hexagonal Nb$_3$Se$_4$ in #176 by DFT (r2SCAN) → DOS within ~0.4 eV of E$_F$ 0.427 states/eV per atom, G$_H$ 47.01 GPa, Hill-averaged Young's modulus 117.3 GPa, elastic constant C$_{11}$ 114.0 GPa, elastic constant C$_{12}$ 37.91 GPa, elastic constant C$_{13}$ 62.21 GPa
cubic perovskite VSrO$_3$, +1.5% uniaxial strain along [110] by DFT (PBEsol) (remark: doubtful) → magnetization M 0.1 μ_B/atom
tetragonal HfSrO$_3$ in #140 by MACE-MPA-0 (machine-learned potential) → formation energy per atom -3.6 eV/atom; vs experimental value: HfSrO3 (Pnma): formation enthalpy -426.26 kcal/mol (298 K)
monoclinic La$_2$Si$_2$O$_7$ in #12 by MACE-MPA-0 (machine-learned potential) (remark: without LO-TO splitting) → highest Γ-point phonon frequency 991 1/cm
LaCoAuGa2 in P4/nmm by r²SCAN+rVV10 → formation energy per atom -0.5 eV/atom
orthorhombic Ga$_4$Ag$_2$YCa in #38 by DFT (r2SCAN) → largest Y–ligand distance in the first coordination shell 3.860 Å
PbMn2F6 in P-31m by DFT (PBEsol) (remark: doubtful) → theoretical electronic band gap 1.9 eV
hexagonal Ni$_7$Zr in #187, on the lattice of NbNi7 by PBEsol+DMFT → largest local d moment surviving at long times in the paramagnet 0.252 μB, largest instantaneous d-electron local moment 1.046 μB, quasiparticle mass renormalisation 1.750
rhombohedral In$_3$S$_4$ in #166 by rev-vdW-DF2 → V/N 22 Å^3/atom; vs experimental value: In3S4 (Fd-3m): volume 22.02 Å³/atom (diffraction)
rhombohedral TiSe$_2$ in #166, +2.4% biaxial strain in the (0001) plane by r²SCAN+rVV10 → average Fermi velocity 2.907 10⁵ m/s
FePt2B in Pnma by DFT (PBEsol) → theoretical electronic band gap 0.0 eV
CoPt2Ni9 in P-3m1, +1% biaxial strain in the (0001) plane by hybrid DFT (HSE06) → magnetization M 0.9 μ_B/atom
tetragonal Be$_4$CsSb$_3$ in #123, on the lattice of CsBe4As3 by PBEsol+D3(BJ) → theoretical electronic band gap 0.0 eV
CuPdN2 in I-42d by DFT (PBEsol) → formation energy per atom 0.9 eV/atom
rhombohedral AgPO$_3$ in #148 by DFT (r2SCAN) → V/N 11 Å^3/atom; vs experimental value: AgPO3 (P21/c): volume 13.24 Å³/atom (293 K, diffraction)
Sc4Po3Te in Pm-3m by DFT (PBEsol) → formation energy per atom -0.9 eV/atom